{"compound": "Ba2F2Fe2OS2", "space_group": "I4/mmm", "method": "DFT (PBEsol)", "ΔHf [eV atom⁻¹]": -2.1}
{"compound": "HfO8Si3", "space_group": "C2/m", "method": "SevenNet-l3i5 (machine-learned potential)", "atomic volume [Å³ per atom]": 9}
{"compound": "C2N4Nb3Ta3", "space_group": "Cm", "method": "DFT (PBE)", "calculated energy gap [eV]": 0.0}
{"compound": "AsLi2PS6", "space_group": "Cm", "system": "(100) plane strained biaxially by +1%", "method": "PBE+SOC", "calculated energy gap [eV]": 1.5}
{"compound": "6H-CSi", "space_group": "P6_3mc", "observed": "Debye temperature = 1200 K (6H, 300 K)", "method": "revPBE", "ΘD (elastic) [K]": 1150}
{"compound": "N4Si2Zr", "space_group": "P2_1/m", "method": "DFT (PBEsol)", "remark": "doubtful", "directionally averaged hole effective mass (harmonic mean) [m_0]": 1.480}
{"compound": "Bi2Te2S", "space_group": "R-3m", "system": "+3.6% biaxial strain in the (0001) plane", "observed": "unstrained Bi2Te2S (R-3m): volume = 32.48 Å³/atom (diffraction)", "method": "PBEsol+D3(BJ)", "atomic volume [Å³ per atom]": 30}
{"compound": "O6PbSrZr2", "space_group": "P4/mmm", "system": "P = 3 GPa", "method": "PET-OMat-S (machine-learned potential)", "atomic volume [Å³ per atom]": 14}
{"compound": "4H-CGe", "space_group": "P6_3mc", "system": "(0001) plane strained biaxially by +2%", "method": "SCAN", "atomic volume [Å³ per atom]": 12}
{"compound": "AsS3Sb", "system": "two-dimensional crystal", "method": "DFT (PBEsol)", "mean distance to the closest neighbouring atom [angstrom]": 2.594, "out-of-plane distance between the outermost atoms [angstrom]": 6.282, "a-axis length [angstrom]": 3.720, "As-site bond length averaged over the 6 nearest neighbours [angstrom]": 2.601}
{"compound": "AlGa3O6", "space_group": "Cm", "observed": "Al0.5Ga1.5O3 (alloy, monoclinic beta, C2/m): band gap = 5.15 eV (film, XPS energy loss onset)", "method": "PBE0@PBE", "calculated minimum vertical band gap [eV]": 5.371}
{"compound": "Hf2O8SiSn", "space_group": "P2", "method": "CHGNet 0.3.0 (machine-learned potential)", "atomic volume [Å³ per atom]": 11}
{"compound": "Ba2O6SnTi", "space_group": "P4/mmm", "system": "(110) plane strained biaxially by -2.25%", "method": "rigid-ion Morse (force field)", "atomic volume [Å³ per atom]": 13}
{"compound": "AsBrW", "system": "two-dimensional crystal", "method": "HSE06@PBE", "calculated energy gap [eV]": 1.4}
{"compound": "GeS2Se6Sn3", "space_group": "P-3m1", "method": "DFT (r2SCAN)", "calculated energy gap [eV]": 0.3}
{"compound": "Bi2FeO6Sc", "space_group": "R3", "method": "DFT (PBE)", "remark": "doubtful", "calculated energy gap [eV]": 1.0}
{"compound": "ZrTi2O6", "space_group": "C2", "method": "SevenNet-0 (machine-learned potential)", "ΔHf [eV atom⁻¹]": -3.1}
{"compound": "LiNaSe4Y2", "space_group": "Cm", "method": "SevenNet-l3i5 (machine-learned potential)", "lowest zone-center optical phonon frequency (negative if imaginary) [cm⁻¹]": 63.89}
{"compound": "AlGaO3", "space_group": "R32", "method": "DFT (LDA)", "atomic volume [Å³ per atom]": 9}
{"compound": "BiSbSe3", "system": "two-dimensional crystal", "method": "WC", "remark": "doubtful", "VBM depth below vacuum [eV]": 5.7}
{"compound": "GaInSe2", "system": "two-dimensional crystal, ε_biax = -1.5% in plane", "method": "DFT (r2SCAN)", "remark": "doubtful", "electron affinity (EA) [eV]": 4.2}
{"compound": "N2NbRu", "space_group": "P4/mmm", "system": "P = 6 GPa", "method": "DFT (PBE)", "atomic volume [Å³ per atom]": 10}
{"compound": "Nb4Zn3Al6Si3", "space_group": "Pmm2", "system": "+1% biaxial strain in the (010) plane", "method": "DFT (PBEsol)", "D(E) averaged from about 0.4 eV below to about 0.4 eV above EF [states/eV per atom]": 0.282, "strain-induced change in total energy [meV per atom]": 2.151, "⟨σ∥⟩ (tension positive) [GPa]": 2.391}
{"compound": "BiCu4LiO4", "space_group": "C2", "system": "(001) plane strained biaxially by -0.5%", "method": "MACE-MPA-0 (machine-learned potential)", "strain-induced change in total energy [meV per atom]": 0.121, "⟨σ∥⟩ (tension positive) [GPa]": -0.280}